{"formula": "MgTi₂B₆", "sg": "P6/mmm", "xc": "r2SCAN meta-GGA", "magnetization M [μB per atom]": 0.00}
{"formula": "ilmenite-type cadmium metastannate", "xc": "r2SCAN meta-GGA", "magnetization M [μB per atom]": 0.00}
{"formula": "Cs2LiSbCl6", "sg": "Fm-3m", "xc": "r2SCAN meta-GGA", "magnetization M [μB per atom]": 0.00}
{"formula": "Tl₂HgSiTe₄", "sg": "I4̄2m", "xc": "r2SCAN+rVV10", "magnetization M [μB per atom]": 0.00}
{"formula": "ReNi", "sg": "P4/mmm", "xc": "r2SCAN meta-GGA", "remark": "the magnetic order is undecided", "magnetization M [μB per atom]": 0.14}
{"formula": "V₅B₆", "sg": "Cmmm", "xc": "r2SCAN meta-GGA", "magnetization M [μB per atom]": 0.00}
{"formula": "paraelectric barium monoaluminate", "xc": "r2SCAN meta-GGA", "magnetization M [μB per atom]": 0.00}
{"formula": "CaRh₂Ge₂", "sg": "I4/mmm", "xc": "r2SCAN meta-GGA", "magnetization M [μB per atom]": 0.00}
{"formula": "SrLa₂Al₂O₇", "sg": "Cmmm", "xc": "HSE06 hybrid DFT", "magnetization M [μB per atom]": 0.00}
{"formula": "MgNi₂O₃", "sg": "I4/mmm", "xc": "r2SCAN meta-GGA", "magnetization M [μB per atom]": 0.00}
{"formula": "calcium pyrotantalate", "sg": "Cmcm", "xc": "r2SCAN meta-GGA", "magnetization M [μB per atom]": 0.00}
{"formula": "zinc metavanadate", "sg": "Pbcn", "xc": "r2SCAN+U", "magnetization M [μB per atom]": 0.00}
{"formula": "Sb₈Te₉", "sg": "R3̄m", "xc": "r2SCAN+rVV10", "magnetization M [μB per atom]": 0.00}
{"formula": "monoclinic Cr₅Te₈", "experimental value": "CrTe1.6 (alloy, C2/m): saturation moment per atom 0.9231 μB (saturation magnetization)", "xc": "r2SCAN meta-GGA", "magnetization M [μB per atom]": 1.12}
{"formula": "CoNiSi₄", "sg": "P4/mmm", "xc": "r2SCAN meta-GGA", "magnetization M [μB per atom]": 0.00}
{"formula": "magnesium zirconate", "sg": "R3̄", "xc": "HSE06 hybrid DFT", "magnetization M [μB per atom]": 0.00}
{"formula": "TlPbSe₂", "sg": "C2/m", "xc": "r2SCAN+rVV10", "magnetization M [μB per atom]": 0.00}
{"formula": "CuNi3O4", "sg": "Cmmm", "xc": "r2SCAN+U", "remark": "the magnetic order is undecided", "magnetization M [μB per atom]": 0.00}
{"formula": "ZrIrAl₅", "sg": "P4/mmm", "xc": "r2SCAN meta-GGA", "magnetization M [μB per atom]": 0.00}
{"formula": "Sc2IrGe2", "sg": "C2/m", "xc": "r2SCAN meta-GGA", "magnetization M [μB per atom]": 0.00}
{"formula": "Cd₄MnS₅", "sg": "R3m", "xc": "r2SCAN meta-GGA", "magnetization M [μB per atom]": 0.00}
{"formula": "In₃Sn", "sg": "C2/m", "xc": "r2SCAN meta-GGA", "magnetization M [μB per atom]": 0.00}
{"formula": "Y2SiTe", "sg": "R-3m", "xc": "r2SCAN meta-GGA", "magnetization M [μB per atom]": 0.00}
{"formula": "ludwigite (Mg₂FeO₂(BO₃))", "xc": "r2SCAN+U", "magnetization M [μB per atom]": 0.00}
{"formula": "LaSb5O9", "sg": "Cm", "xc": "r2SCAN+rVV10", "magnetization M [μB per atom]": 0.00}
{"formula": "strontium lutetium oxide", "sg": "Pnma", "xc": "r2SCAN meta-GGA", "magnetization M [μB per atom]": 0.00}
{"formula": "RaPd₃P₂", "sg": "C2/m", "xc": "r2SCAN meta-GGA", "magnetization M [μB per atom]": 0.00}
{"formula": "Ta₂Mo₃", "sg": "I4/mmm", "xc": "r2SCAN meta-GGA", "magnetization M [μB per atom]": 0.00}
{"formula": "CdSn₂As₂", "sg": "R3̄m", "xc": "r2SCAN+rVV10", "magnetization M [μB per atom]": 0.00}
{"formula": "Ho₅Al₂Bi₂", "sg": "Cmce", "xc": "r2SCAN+rVV10", "remark": "4f moments left out; the magnetic order is undecided", "magnetization M [μB per atom]": 0.08}
{"formula": "Cd₂Pb₂Sb₃P", "sg": "C2", "xc": "r2SCAN+rVV10", "magnetization M [μB per atom]": 0.00}
{"formula": "Ti₂V₄O₉", "sg": "P3̄c1", "xc": "r2SCAN+U", "magnetization M [μB per atom]": 0.00}